As measured, undoped Sr2SnO4 (Cmce) has an optical gap of 4.6 eV (roughly, at an unstated temperature, by optical absorption).
Task: estimate the N12 result for the Pb_{Sr} defect in Sr2SnO4 (P42/ncm) (1/8 substitution).
Answer: calculated widest gap near the Fermi level 2.569 eV and calculated gap between filled and empty levels 2.569 eV

Task: estimate the r²SCAN-L result for the I_{Te} defect in AgAlSTe (I212121) (1/8 substitution).
Answer: calculated widest gap near the Fermi level 1.004 eV and calculated gap between filled and empty levels 0.000 eV

As measured, AgGaSe2 (I-42d) has a band gap of 1.83 eV.
Task: estimate the HSE06 result for chalcopyrite AgGaSe2 (I-42d).
Answer: calculated widest gap near the Fermi level 1.422 eV and calculated gap between filled and empty levels 1.422 eV

Experimentally, undoped SrTiO3 (Pm-3m) has a band gap of 3.24 eV (powder, diffuse reflectance).
Q: What does N12 give for the Re_{Sr} defect in cubic SrTiO3 (1/8 substitution) (remark: doubtful: the cell's symmetry or starting geometry may have kept it from a lower structure)?
A: The calculated widest gap near the Fermi level is 0.711 eV and the calculated gap between filled and empty levels is 0.458 eV.

Q: What does BEEF-vdW give for ordered In0.5Ga0.25Al0.25N (Amm2)?
A: The calculated widest gap near the Fermi level is 0.809 eV and the calculated gap between filled and empty levels is 0.809 eV.

Task: estimate the HSE06 result for elpasolite-type K2LiFeF6.
Answer: calculated widest gap near the Fermi level 5.149 eV, calculated gap between filled and empty levels 5.149 eV and largest spin moment on one atom 4.259 μB

Task: estimate the HSE06+SOC result for Ga substituting for Sb in Sr2Sb (I4/mmm) (1 in 10) (remark: doubtful).
Answer: calculated widest gap near the Fermi level 0.402 eV and calculated gap between filled and empty levels 0.402 eV

Q: What does PBEsol give for the Ag_{Sr} defect in SrV2O6 (C2/m) (1/6 substitution)?
A: The calculated widest gap near the Fermi level is 1.707 eV and the calculated gap between filled and empty levels is 0.335 eV.

Task: estimate the GW (G₀W₀@PBE) result for the neutral Si_{Ge} defect in ordered Ge0.125Si0.875 (Pmma) (32-atom supercell).
Answer: calculated widest gap near the Fermi level 0.978 eV and calculated gap between filled and empty levels 0.978 eV

Q: What does DD-PBE0 give for the neutral v_{S} defect (site 4 of 7) in ordered MoS1.75Te0.25 (Cm) (24-atom supercell)?
A: The calculated widest gap near the Fermi level is 0.471 eV and the calculated gap between filled and empty levels is 0.471 eV.

In experiments on InP (P63mc), the band gap is 1.42 eV (nanostructure, 300 K, photoluminescence).
Q: What does HSE06 give for Ag substituting for In in wurtzite InP (P63mc) (1 in 24)?
A: The calculated widest gap near the Fermi level is 1.219 eV and the calculated gap between filled and empty levels is 0.000 eV.

Task: estimate the HSE06 result for the Mn_{W} defect in CaWO4 (C2/c) (1/4 substitution) (remark: doubtful).
Answer: calculated widest gap near the Fermi level 2.198 eV